Computed values

Calculations on ordered Si₀.₅Ge₀.₂₅Sn₀.₂₅ in P-4m2, no. 115 (ε_biax = -1.5% in the (001) plane) with DFT-PBE yield an ε_zz (z normal to the (001) plane) of 1.149 %. With DFT-r2SCAN, we obtain for Na₂NCl in P-6m2, no. 187 a DOS near E_F (about ±0.2 eV) of 0.293 states/eV per atom. With DFT-PBEsol, we obtain for InMnO3 in P63/mmc (no spin) a lattice parameter a of 3.201 angstrom, a c of 12.34 angstrom, a ρ_calc of 6.605 g/cm³ and a mean NN distance of 1.958 angstrom. Calculations on rock-salt nickel oxide (ε_biax = -1.6% in the (110) plane) with DFT-PBE (remark: not the ground state) yield a ρ_calc of 6.718 g/cm³, a mean NN distance of 2.074 angstrom, a minimum first-shell distance around Ni of 2.074 angstrom and a maximum first-shell bond length around nickel of 2.110 angstrom. In experiments on unstrained NiO (bunsenite, Fm-3m), the density is 6.809 g/cm³ (X-ray). Calculations on WNbSe2Te2 in P3m1 with rev-vdW-DF2 yield a ρ_calc of 8.049 g/cm³, a mean NN distance of 2.644 angstrom, a lattice parameter a of 3.485 angstrom, a c of 13.54 angstrom and an average Nb-site bond length (6 nearest neighbors) of 2.694 angstrom. Calculations on Sb₂Se₂Te in R-3m, no. 166 (ε_biax = +1% in the (0001) plane) with HSE06@PBE yield a computed energy band gap of 0.4 eV. With DFT-PBE, we obtain for Li2TaPO6 in P4/m (at 2 GPa) a lowest ω_opt(Γ) (< 0 if imaginary) of -520.3 1/cm. With DFT-r2SCAN, we obtain for RuRhGa₂ in P4/mmm, no. 123 a DOS near E_F (about ±0.2 eV) of 0.290 states/eV per atom and an average band velocity magnitude at E_F of 7.343 10⁵ m/s. With DFT-r2SCAN, we obtain for GaAlNP in P3m1, no. 156 (ε_biax = -0.8% in the (0001) plane) an E_strain of 1.548 meV/atom and an average in-plane normal stress (+ tensile, − compressive) of -2.070 GPa. With DFT-r2SCAN, we obtain for hcp Ru in P63/mmc (-2.4% biaxial strain in the (11-20) plane) a lowest ω_opt(Γ) (< 0 if imaginary) of 210.9 1/cm. With DFT-PBEsol, we obtain for KH2PO3S in Cm (+0.5% biaxial strain in the (010) plane) a static k value of 7. With TPSS, we obtain for TiTaSiGe in Pmmm, no. 47 (ε_biax = -2% in the (001) plane) a DOS near E_F (about ±0.2 eV) of 0.468 states/eV per atom. With DFT-PBE, we obtain for β-tungsten monoboride in Cmcm, no. 63 (-0.75% uniaxial strain parallel to [001]) a DOS near E_F (about ±0.2 eV) of 0.416 states/eV per atom, an average band velocity magnitude at E_F of 6.529 10⁵ m/s, an E_strain of 0.761 meV/atom and a uniaxial stress σ (positive in tension) of -2.903 GPa. With DFT-PBE, we obtain for R-phase bismuth ferrite a harmonic mean of the directional hole effective masses of 3.176 mₑ and a largest single-site spin moment (m_max) of 3.701 μB. As measured, it has an ordered moment of 3.7 μB (perovskite, for Fe, neutron diffraction). Calculations on Si₄CSn₃ in Pm, no. 6 (+1.6% uniaxial strain parallel to [100]) with DFT (LDA) yield a DOS near E_F (about ±0.2 eV) of 0.226 states/eV per atom. With MS2, we obtain for Dy₃AlN in Pm-3m, no. 221 a DOS near E_F (about ±0.2 eV) of 1.667 states/eV per atom, a spin polarization ratio near the Fermi energy of -85.23 % and a largest single-site spin moment (m_max) of 4.677 μB. With DFT-PBEsol, we obtain for Ag₃Cu₂PdSn₂ in R3m, no. 160 a computed energy band gap of 0.0 eV. Calculations on VWS₂Se₂ in P-6m2, no. 187 (under 2 GPa pressure) with PBE+D3(BJ) yield an average volume per atom of 18 Å³ per atom. With DFT-PBE, we obtain for YBi₂ in Cmce, no. 64 (at the lattice parameters of LaBi₂) a DOS near E_F (about ±0.4 eV) of 0.455 states/eV per atom. Calculations on HfSiO4 in P-3m1 (at 2 GPa) with DFT-PBE yield an average volume per atom of 22 Å³ per atom. Experiment gives HfSiO4 (I41/amd) at ambient pressure a volume of 10.73 Å³/atom (diffraction). Calculations on ordered In₀.₅Al₀.₅Sb in P-4m2, no. 115 (+2.4% uniaxial strain parallel to [001]) with DFT-PBEsol yield an average volume per atom of 32 Å³ per atom. With DFT-PBEsol, we obtain for Zr₄Nb₂CN₅ in Pm, no. 6 (ε_biax = -2% in the (100) plane) an average volume per atom of 11 Å³ per atom. Calculations on SnReS₄ in P2/m, no. 10 with rev-vdW-DF2 yield a DOS near E_F (about ±0.2 eV) of 0.621 states/eV per atom. Calculations on BaGa2H2 in P-3m1 with DFT-PBEsol yield a DOS near E_F (about ±0.2 eV) of 0.057 states/eV per atom. With RPBE, we obtain for mu-Nb₇Co₆ a formation energy of -0.2 eV per atom. Calculations on IrRhCo2 in Cm (+2% uniaxial strain along [010], other dimensions held) with WC yield a magnetic moment of 0.7 μ_B/atom. With DFT-PBEsol, we obtain for PbSiCSn in P3m1, no. 156 an average volume per atom of 22 Å³ per atom. Calculations on BaMgTe2O7 in Ama2 (+3% uniaxial strain along [100]) with PET-OMat-S (machine-learned potential) yield an E_strain of 6.931 meV/atom and a uniaxial stress σ (positive in tension) of 4.986 GPa. Calculations on molybdenum phosphide (MoP) in P-6m2, no. 187 with WC yield a DOS near E_F (about ±0.2 eV) of 0.389 states/eV per atom and an average band velocity magnitude at E_F of 6.232 10⁵ m/s. Calculations on Sc₂InAl₂N₅ in R-3m, no. 166 with DFT-PBE yield a computed smallest direct gap of 2.354 eV. With DFT-PBEsol, we obtain for Mg4CdO5 in Immm (at 2 GPa) a lattice parameter a of 3.027 angstrom, a unit cell dimension b of 4.341 angstrom, a c of 15.32 angstrom, a ρ_calc of 4.777 g/cm³, a mean NN distance of 2.094 angstrom and a minimum first-shell distance around Mg of 2.051 angstrom. With DFT-PBEsol, we obtain for a nanosheet of TiSnS₄ (remark: doubtful) an electron work function of 6.3 eV.